First-principles data

* Hg2S2Te3Zn3 in R3m, #160: r²SCAN (remark: without LO-TO splitting) highest optical phonon frequency at Γ 310 cm^-1
* AsBa3H3Mg3Sb2 in R3, #146: vdW-DF-C09 lowest optical phonon frequency at Γ (imaginary shown as negative) 69.86 cm^-1
* AuGaSe2 in P42/m, #84, biaxially strained by +1% in the (110) plane: HSE06 calculated band gap Eg 3.33 eV
* Sr2Bi2O7 in Imma, -0.5% biaxial strain in the (010) plane: HSE06 longest Sr bond length in the first coordination shell 2.947 angstrom, lattice strain Δd/d0 of the (010) planes 0.441 %
* AlNbO4 in F-43m: HSE06+BSE Eb (lowest direct exciton) 2.886 eV, lowest bright exciton energy 4.160 eV, n at 589 nm including e–h interaction 1.655
* B6Nb2Sc in P6/mmm, #191: r²SCAN density of states N(E) averaged over approximately EF ± 0.2 eV 0.205 states/eV per atom, Hill-averaged shear modulus GH 233.3 GPa, Young's modulus (Voigt–Reuss–Hill average) 541.0 GPa, C11 605.4 GPa, C12 82.79 GPa, C13 145.9 GPa
* VMoC2 in R3m: HSE12s C13 231.8 GPa, C33 754.2 GPa, C44 231.7 GPa, VRH Poisson's ratio 0.237, speed of sound (longitudinal, polycrystalline) 9.593 km s⁻¹, transverse wave speed cT in a polycrystalline solid 5.629 km s⁻¹
* Fe2Hf3MnSb6 in P-31m, #162: HSE06 average volume per atom 20.8 Å^3/atom
* CaO2P2Sc2Sr in Pm, #6: r²SCAN a 6.032 angstrom, lattice parameter b 4.414 angstrom, c 6.802 angstrom, ρ_calc 2.857 g/cm³, mean nearest-neighbour distance 2.252 angstrom, conventional unit cell angle β 90.90 deg
* Al2Ni3PdTi2 in P-4m2, #115, [001]–[100] shear strain: +1.5%: r²SCAN density of states N(E) averaged over approximately EF ± 0.2 eV 0.775 states/eV per atom, E_strained − E_unstrained 0.487 meV atom⁻¹, tangential stress 1.058 GPa
* AlGa2N4Sc in I-4, #82: PET-MAD-S 1.6+D3(BJ) (machine-learned potential) lowest optical phonon frequency at Γ (imaginary shown as negative) 215.9 cm^-1
* Al2In3P5 in I-4m2, #119, biaxially strained by +1% in the (001) plane: HISS calculated band gap Eg 2.36 eV [experiment: Al2In3P5 (alloy, P63mc): band gap = 2.23 eV (nanostructure, 300 K, photoluminescence)]
* AuCoOSr2 in P4/mmm, #123: PBEsol C13 41.96 GPa, C33 219.0 GPa, C44 31.56 GPa, largest local magnetic moment (spin contribution) 0.934 μB, VRH Poisson's ratio 0.276, speed of sound (longitudinal, polycrystalline) 4.013 km s⁻¹
* CdZn3STe3 in Amm2: rSCAN (remark: doubtful: it includes the strain energy of another functional's geometry) E_f -0.62 eV per atom
* Nb3S8Ti in C2/m, #12: r2SCAN+D3(BJ) calculated band gap Eg 0.00 eV
* AlPt2 in Cmc21, #36: PBEsol E_f -0.67 eV per atom [experiment: AlPt2 (Pmma): formation enthalpy = -264 kJ/mol (quoted from the de Boer 1988 and Pretorius 1991 compilations)]
* F2O6P2Zr in P-3m1, #164, biaxially strained by +3% in the (0001) plane, cell otherwise fixed: SevenNet-0+D3(BJ) (machine-learned potential) lowest optical phonon frequency at Γ (imaginary shown as negative) 65.22 cm^-1
* In2SSb in P4/mmm, #123: HISS calculated band gap Eg 0.00 eV
* Cd3LiNaO4 in Cm, #8: TASK (remark: doubtful) harmonic average of the effective mass of holes over crystal directions 1.229 m0
* Ga3InS2Te2 in P3m1, #156: r2SCAN+D3(BJ) calculated Eg (direct) 0.306 eV
* Ag2As2Hf in P-3m1, #164: PET-OMat-S (machine-learned potential) C44 50.21 GPa, VRH Poisson's ratio 0.321, speed of sound (longitudinal, polycrystalline) 3.966 km s⁻¹, transverse wave speed cT in a polycrystalline solid 2.037 km s⁻¹, θD from elastic constants 249.0 K
* OSn2 in P-3m1, #164: MS-B86bl calculated band gap Eg 0.00 eV
* Mg4SSe3 in Pm-3m, at 6 GPa: r²SCAN (remark: without LO-TO splitting) highest optical phonon frequency at Γ 283 cm^-1
* Ge6Si3Sn in Cm, #8, [010]–[100] shear strain: +1.12%: PBEsol (remark: without LO-TO splitting) highest optical phonon frequency at Γ 392 cm^-1